Computed values

Within HISS, Ir3RhPt2 intermetallic (P3m1, trigonal) is found to have an average volume per atom of 14 Å³/atom.

Pd9AuSn2 intermetallic (P-3m1, trigonal) was studied in DFT (PBEsol), where its average volume per atom equals 16 Å³/atom.

Within r²SCAN+rVV10, Cl2OW (C2/m, monoclinic) (at p = 1.5 GPa) is found to have an average volume per atom of 18 Å³/atom.

Within HSE06+D3(BJ), SSe7Sn3Ti (P3m1, trigonal) (at p = 2 GPa) is found to have an average volume per atom of 22 Å³/atom.

Ca2UCdO6 (calcium uranium cadmium oxide) (Fm-3m, cubic) was studied in MACE-MPA-0 (machine-learned potential), where its average volume per atom equals 16 Å³/atom.

NbPt6Zn intermetallic (P4/mmm, tetragonal) was studied in DFT (PBEsol), where its average volume per atom equals 15 Å³/atom.

Within r2SCAN meta-GGA, InAuAs2 (indium gold arsenide) (C2/m, monoclinic) (biaxially strained by -1.6% in the (001) plane) is found to have an average volume per atom of 22 Å³/atom.

YGa2 intermetallic (I4_1/amd, tetragonal) was studied in r2SCAN meta-GGA, where its average volume per atom equals 21 Å³/atom. As measured, YGa2 (P6/mmm) has a volume of 21.10 Å³/atom (diffraction).

Within r2SCAN meta-GGA, V3MoC4 (vanadium molybdenum carbide) (P4/mmm, tetragonal) is found to have an average volume per atom of 9 Å³/atom.

Within PET-OMat-S (machine-learned potential), Sc6In2N (scandium indium nitride) (Fm-3m, cubic) is found to have an average volume per atom of 21 Å³/atom.

Within DFT (PBEsol), PdPtSi2 (palladium platinum silicide) (P4mm, tetragonal) (under uniaxial strain of -0.5% in the [100] direction) is found to have an average volume per atom of 14 Å³/atom.

Within HSE06 hybrid DFT, Rh3IrAl4 intermetallic (P4/mmm, tetragonal) (at p = 10 GPa) is found to have an average volume per atom of 13 Å³/atom.

Within MACE-MPA-0 (machine-learned potential), Ba3OP2Zn (P4/mmm, tetragonal) is found to have an average volume per atom of 31 Å³/atom.

Within r2SCAN meta-GGA, Ru6Al5P (ruthenium aluminum phosphide) (Immm, orthorhombic) is found to have an average volume per atom of 13 Å³/atom.

Mg7S3Te4 (R3m, rhombohedral) was studied in SevenNet-0 (machine-learned potential), where its average volume per atom equals 29 Å³/atom.

V6RuCo intermetallic (Pm-3, cubic) (under uniaxial strain of -1% in the [001] direction) was studied in r2SCAN meta-GGA, where its average volume per atom equals 13 Å³/atom.